DFT-LDA run on Ga5InTe3Se3 (space group Cm, #8), 2D sheet, 2 layers thick (remark: doubtful) finished: conduction band minimum below the vacuum level = 3.80 eV
DFT (r2SCAN) run on intermetallic CoCuIn2 (space group P6/mmm, #191), Cd replacing In (next to 6 Cu), 1-in-18 replacement finished: D(E) averaged from about 0.4 eV below to about 0.4 eV above EF = 0.357 states/eV per atom, spin polarization near the Fermi level = -26.51 %, maximum site-projected spin moment = 1.657 μ_B
MACE-MPA-0 (machine-learned potential) run on Ga4BAs3Sb2 (space group R3m, #160) finished: lowest zone-center optical phonon frequency (negative if imaginary) = 36.46 cm^-1
DFT (PBEsol) run on In2Ga6Se7S, I substituting for Se (site 1 of 7) in a sheet, 1 in 14 finished: energy of substitution = 1.35 eV
DFT (r2SCAN) run on VPd2 (space group Immm), (100) surface, 9.4 Å film (remark: doubtful: it includes the strain energy of another functional's geometry) finished: surface energy γ = 2.15 J/m²
DFT (PBEsol) run on SrAuZn2Sn (space group I4mm), (100) surface, 8.9 Å film finished: surface energy γ = 0.88 J/m²
DFT (r2SCAN) run on strontium iridium gallium silicide (Sr2Ir2GaSi) (space group P4mm, #99), neutral interstitial Ar atom, 24-atom supercell, referenced to the pure elements finished: energy of formation = 2.59 eV
hybrid DFT (HSE06) run on Pd4Au3In2 (space group C2/m), neutral In vacancy, 36-atom cell (remark: doubtful) finished: D(E) averaged from about 0.4 eV below to about 0.4 eV above EF = 0.301 states/eV per atom
MS-B86bl run on Sr2CuSi (space group R3m), (11-20) surface, 10.4 Å film (remark: doubtful: it includes the strain energy of another functional's geometry) finished: surface energy γ = 0.63 J/m²
hybrid DFT (HSE06) run on Sn2Pb4SeTe5 (space group P3m1, #156), In replacing Sn (next to 3 Se and 3 Te), 1-in-6 replacement finished: theoretical widest band gap in the vicinity of the Fermi level = 0.308 eV, maximum site-projected spin moment = 0.195 μ_B
HISS+SOC run on Zn2HgS2Se (11-20) surface (space group P3m1, #156), d_slab = 4.0 Å (remark: doubtful: it includes the strain energy of another functional's geometry) finished: surface energy γ = 0.27 J/m²
DFT (PBEsol) run on LaKSiSe4 (space group P21, #4), neutral K vacancy defect, cell size N_atoms = 28 finished: theoretical widest band gap in the vicinity of the Fermi level = 2.103 eV, theoretical energy gap between occupied and unoccupied states = 0.000 eV
hybrid DFT (HSE06) run on HgPbBaO2Br2 (010) surface (space group Cm, #8), d_slab = 4.1 Å finished: ionization potential = 6.60 eV
DFT (PBEsol) run on MgK2GeS4 (100) surface (space group I-42m, #121), d_slab = 7.6 Å finished: surface energy γ = 0.25 J/m²
DFT (PBEsol) run on InSb-IV (space group Cmcm, #63), Ir replacing In (site 1 of 2), 1-in-12 replacement finished: D(E) averaged from about 0.4 eV below to about 0.4 eV above EF = 0.441 states/eV per atom
hybrid DFT (HSE06) run on SrH4N2 (001) surface (space group I41/amd, #141), d_slab = 8.2 Å finished: conduction band minimum below the vacuum level = 1.31 eV
DFT (PBEsol) run on intermetallic YNiIn (space group P-62m, #189) finished: heat of formation = -0.55 eV/atom
DFT (r2SCAN) run on L12 Ni3Fe (space group Pm-3m), Ge substituting for Ni, 1 in 24 finished: energy of substitution = 0.23 eV
hybrid DFT (HSE06) run on intermetallic Fe4Co3 (0001) surface (space group R-3m, #166), d_slab = 5.7 Å finished: magnetization M = 2.52 μB per atom
DFT (r2SCAN) run on WPt2 (space group Cmcm), (001) surface, 6.8 Å film finished: D(E) averaged from about 0.2 eV below to about 0.2 eV above EF = 0.541 states/eV per atom
DFT (PBEsol) run on Heusler Co2MnGe, Ir replacing Mn, 12.5% Ir substitution finished: cell parameter a = 5.676 angstrom, ⟨d⟩ from the doped site to its 8 NNs = 2.492 angstrom, change in cell volume per atom = 1.214 %
hybrid DFT (HSE06) run on Pb5Se4Te (space group Immm), (100) surface, 8.7 Å film finished: theoretical direct gap Eg,dir = 1.397 eV
PET-OMat-S (machine-learned potential) run on intermetallic PdAu3Al4 (space group Cc, #9) finished: bulk modulus = 109 GPa
DFT (PBEsol) run on MoCo2 (space group P63/mmc), (10-10) surface, 8.0 Å film (remark: doubtful) finished: D(E) averaged from about 0.2 eV below to about 0.2 eV above EF = 1.395 states/eV per atom, spin polarization near the Fermi level = -2.89 %, maximum site-projected spin moment = 1.235 μ_B
PET-OMat-S (machine-learned potential) run on intermetallic HfRh4Zn2Al (space group P4/mmm, #123), Ge replacing Al, 1-in-4 replacement finished: energy of substitution = 0.83 eV
hybrid DFT (HSE06) run on strontium copper arsenide (SrCu2As2) (space group P4/nmm, #129) (remark: doubtful: it includes the strain energy of another functional's geometry) finished: heat of formation = -0.61 eV/atom
DFT (r2SCAN) run on YZrBi (space group P4/nmm), (100) surface, 8.6 Å film finished: E_vac − EF = 3.66 eV
r²SCAN+SOC run on intermetallic AuCuSn2 (space group P-1, #2), Sb replacing Sn (site 3 of 3), 1-in-12 replacement finished: D(E) averaged from about 0.4 eV below to about 0.4 eV above EF = 0.357 states/eV per atom
hybrid DFT (HSE06) run on SnGe2Si5 (space group Amm2), Ga substituting for Sn, 1 in 4 (remark: doubtful: it includes the strain energy of another functional's geometry) finished: energy of substitution = 0.01 eV
hybrid DFT (HSE06) run on hcp Au (space group P63/mmc), (11-20) surface, 4.3 Å film finished: theoretical E_gap = 0.00 eV [experiment: bulk Au (Fm-3m): band gap 0 eV (a metal, no gap)]
DFT (PBEsol) run on intermetallic CaNiGa2 (space group Cmcm, #63) finished: cell volume per atom = 17.5 Å3/atom [experiment: volume 18.29 Å³/atom (293 K, diffraction)]
hybrid DFT (HSE06) run on lithium lanthanum iron oxide (LiLa2FeO6) (space group R-3, #148), Cr replacing Li, 1-in-4 replacement (remark: not the ground state; doubtful) finished: theoretical widest band gap in the vicinity of the Fermi level = 2.078 eV